B3 beryllium sulfide, uniaxial [001] strain of +0.75% by r²SCAN -> volume 14.5 Å³/atom
WMoO6 (Imma), at a pressure of 1.5 GPa by rev-vdW-DF2 -> volume 13.9 Å³/atom
MgZn3O4 (I-42m), -1.5% biaxial strain in the (100) plane by GGA-PBE -> lattice constant c 9.087 Å, density 4.854 g/cm³, mean distance to the nearest neighbour 1.986 Å, shortest distance from O to its first shell of neighbours 1.979 Å, longest distance from O to its first shell of neighbours 1.998 Å, strain normal to the (100) plane 2.131 %
B3PAsSb (P3m1) by mBJ -> electron effective mass 0.33 m_e
HfZr2N3 (Cm), uniaxial [001] strain of -1.2% by r²SCAN -> lattice constant a 12.28 Å, lattice constant b 3.178 Å, lattice constant c 7.659 Å, density 9.413 g/cm³, mean distance to the nearest neighbour 2.256 Å, shortest distance from N to its first shell of neighbours 2.239 Å
Mg2SSe (P3m1) by PBE0@PBE -> calculated smallest direct gap 4.522 eV
W2SSe3, freestanding sheet by SCAN -> hole mass (harmonic mean over directions) 0.393 m_e
LiNiAl2 (Fm-3m), at 2 GPa by GGA-PBE -> lattice constant a 5.851 Å, density 3.966 g/cm³, mean distance to the nearest neighbour 2.534 Å, shortest distance from Ni to its first shell of neighbours 2.534 Å, longest distance from Ni to its first shell of neighbours 2.534 Å, change in volume -1.842 %
VW (Cmmm), +2% biaxial strain in the (001) plane, other dimensions held by r²SCAN -> density of states at the Fermi level 0.948 states/eV per atom, mean Fermi velocity 4.731 10⁵ m/s
MgZn4S5 (R3m), +3% biaxial strain parallel to (0001) by PBE+D4 -> electron effective mass 0.17 m_e
rock-salt indium phosphide by AM05 -> density of states within about 0.2 eV of the Fermi level 0.558 states/eV per atom, mean Fermi velocity 7.206 10⁵ m/s
SbNiS3 (C2/m), at a pressure of 3 GPa by r²SCAN+rVV10 -> density of states within about 0.2 eV of the Fermi level 0.401 states/eV per atom
half-Heusler TbNiSb by MACE-MPA-0 (machine-learned potential) (remark: without LO-TO splitting) -> highest zone-center phonon 168 cm-1
α-quartz silica by GGA-PBE -> volume 13.4 Å³/atom [experiment: volume 13.03 Å³/atom (diffraction)]
ZnSnI4, freestanding sheet by GGA-PBE -> electron affinity 4.04 eV
HfNb (Cmmm) by GGA-PBE -> formation energy 0.13 eV/atom